Calculated properties

At the r²SCAN level, CdIn4As4Se (space group R3m) shows a calculated band gap of 0.10 eV.

According to HSE06, rhombohedral germanium telluride has a calculated band gap of 0.73 eV. When GeTe (R3m) is measured, the optical gap is 0.5 eV.

At the HSE06 with spin-orbit coupling level, Bi4SiSe7 (space group No. 164) shows a calculated band gap of 0.23 eV.

According to HSE06, NaZr2Cl6F2 (space group No. 71) has a calculated band gap of 1.62 eV.

According to HSE06 with spin-orbit coupling, BiCuOTe (bismuth copper oxytelluride) (space group No. 129) has a calculated band gap of 0.19 eV. Experimentally, it has a band gap of 0.4 eV (optical measurement).

At the r2SCAN+rVV10 level, BeGeP2 (space group I-42d) shows a calculated band gap of 1.09 eV.

At the r2SCAN+rVV10 level, NbSeBr3 (space group No. 13) shows a calculated band gap of 0.96 eV.

According to an optimally tuned hybrid with spin-orbit coupling, Sr3GaN3 (space group No. 176) has a calculated band gap of 1.54 eV.